Calculations on Ca3Ag2 (Immm) with PBEsol (remark: without LO-TO splitting) yield a highest-frequency Γ mode without LO–TO splitting of 187 cm^-1.

Calculations on LiScPtSn (F-43m) with PBEsol yield an electron effective mass of 1.66 m₀.

With rVV10, we obtain for HfReSe2Te2 (P-6m2) a bulk modulus B of 39 GPa.

With HSE06, we obtain for cubic double perovskite Ba2ZnWO6 (+2.4% (110) biaxial strain) a mean atomic volume of 13.8 Å³/atom. When unstrained Ba2ZnWO6 (Fm-3m) is measured, the volume is 13.37 Å³/atom (diffraction).